## In3PAs2 in Imm2
HSE06 results
computed minimum direct band gap: 0.685 eV
expt.: In3PAs2 (alloy, F-43m): band gap 0.7 eV (0 K, transmission edge and photoluminescence)

## Zr5S2Se8 in P-1, point defect Sb(S), 1 in 4
LDA results
remark: doubtful: it includes the strain energy of another functional's geometry
energy of substitution: 2.80 eV

## SnGe3S2Te2 in Pm, N substituting for S (5-fold site), 1 in 8
SevenNet-l3i5 (machine-learned potential) results
energy of substitution: 1.64 eV

## Fe5Co6Si in Immm, (001) surface, 17.7 Å film
PBEsol results
surface energy σ: 2.70 J/m2

## Nb5Te4 in I4/m
PBEsol results
a-axis lattice constant: 10.28 Å
lattice constant c: 3.630 Å
density: 8.447 g cm⁻³
nearest-neighbor distance averaged over all atoms: 2.778 Å
Nb–neighbour distance averaged over the 7 closest atoms: 2.855 Å
expt.: a = 10.231, c = 3.719 Å (Ti5Te4 type)

## stannite Cu2HgSnTe4, point defect In(Cu), 1 in 8
vdW-DF2 results
remark: doubtful: it includes the strain energy of another functional's geometry
energy of substitution: -0.08 eV

## AlB2-type ScB2 in P6/mmm, Sr substituting for Sc, 1 in 8
SCAN+rVV10 results
remark: doubtful: it includes the strain energy of another functional's geometry
energy of substitution: 4.82 eV

## nickel selenite(100) surface in Pnma, 8.8 Å film
HSE06 results
remark: not the ground state
computed bandgap: 3.41 eV

## Au4In3Sb3 in P3m1, point defect Cd(Au) (site 3 of 4), 25% Cd
r2SCAN results
a-axis lattice constant: 4.607 Å
lattice constant c: 13.64 Å
avg. dopant–NN distance (8 neighbors): 3.014 Å
per-atom volume change ΔV/V0: 3.563 %

## TaNb14Mo in P4/mmm, neutral point defect Va(Nb) (site 3 of 5), 32-atom cell
HSE06 results
density of states N(E) averaged over approximately EF ± 0.4 eV: 1.026 states/eV per atom

## Mg2SeTe in I-42d, (110) surface, 13.1 Å film
PBEsol results
ionization potential (IP): 6.01 eV

## Pt4B(0001) surface in R-3m, 10.5 Å film
r2SCAN results
computed bandgap: 0.00 eV

## WNi3(100) surface in I4/mmm, 3.5 Å film
r2SCAN results
computed bandgap: 0.00 eV

## La2STe2(010) surface in Cmc2_1, 8.8 Å film
N12-SX results
computed minimum direct band gap: 2.099 eV

## Sn4S5SeTe2 in Pm, point defect As(S) (site 5 of 5), 1 in 10
r2SCAN+SOC results
remark: doubtful: it includes the strain energy of another functional's geometry
energy of substitution: 0.91 eV

## MgHg3Zn2S6 in Cm, neutral point defect Hg(Zn) (site 2 of 2), 36-atom cell
GW (G₀W₀@r2SCAN) results
computed max. energy gap near EF: 1.381 eV
computed electronic gap between occupied and empty levels: 1.381 eV

## In2Ga2Se3Te in Pm, 2D sheet, 2 layers
r2SCAN+D3(BJ)-ATM results
remark: doubtful
conduction band minimum below the vacuum level: 4.41 eV

## yttrium nickelate(001) surface in Pnma, 10.3 Å film
r2SCAN+rVV10 results
magnetic moment per atom: 0.20 μ_B/atom

## TaMoS3Se in P3m1, neutral point defect Va(Mo) (next to 3 S and 3 Se), 36-atom cell
r2SCAN+SOC results
density of states N(E) averaged over approximately EF ± 0.4 eV: 0.485 states/eV per atom

## wolframite indium niobate, point defect P(O) (next to 1 Nb), 1 in 16
LDA results
total spin moment per cell: 1 μB
maximum site-projected spin moment: 0.316 μB

## La2IrPd in Fm-3m
rev-vdW-DF2 results
density of states N(E) averaged over approximately EF ± 0.2 eV: 0.646 states/eV per atom
mean Fermi velocity ⟨vF⟩: 5.368 10⁵ m/s

## Sn2InSbTe5 in Cmc21
vdW-DF-C09 results
remark: doubtful: it includes the strain energy of another functional's geometry
enthalpy of formation: -0.22 eV atom⁻¹

## Hf3PTe3(010) surface in P2_1/m, 5.7 Å film
r2SCAN results
vacuum work function: 4.45 eV

## Zr3N2(11-20) surface in R3m, 6.4 Å film
LDA results
vacuum work function: 3.48 eV

## Na2H6PtO6 in P-3, 2D sheet, 1 layer
r2SCAN+D3(BJ) results
energy of cleavage: 0.62 J/m2

## BSF in P21/m, neutral B vacancy, 24-atom cell, from the pure elements
SevenNet-l3i5 (machine-learned potential) results
remark: doubtful: it includes the strain energy of another functional's geometry
formation energy E_f: 3.01 eV

## RbCrCl3 in C2/c
EV93 results
remark: not the ground state
magnetic moment per atom: 0.80 μ_B/atom

## TaIr5(010) surface in Cmmm, 5.8 Å film
r2SCAN results
vacuum work function: 5.04 eV

## SrScPd2Al(100) surface in I-4m2, 6.4 Å film
HSE06 results
computed bandgap: 0.00 eV

## Nb2Si3C5 in P3m1, point defect Sb(Si) (site 3 of 3), 8.33% Sb
r2SCAN+D3(BJ)-ATM+SOC results
density of states N(E) averaged over approximately EF ± 0.4 eV: 0.323 states/eV per atom

## Ag3Al5 in P2/m, neutral point defect Va(Al) (next to 4 Ag and 8 Al), 32-atom cell, Ag-rich
HSE06 results
remark: doubtful: it includes the strain energy of another functional's geometry
formation energy E_f: 0.64 eV

## NbNi2 in Fd-3m
v2-sregTM results
density of states N(E) averaged over approximately EF ± 0.4 eV: 1.442 states/eV per atom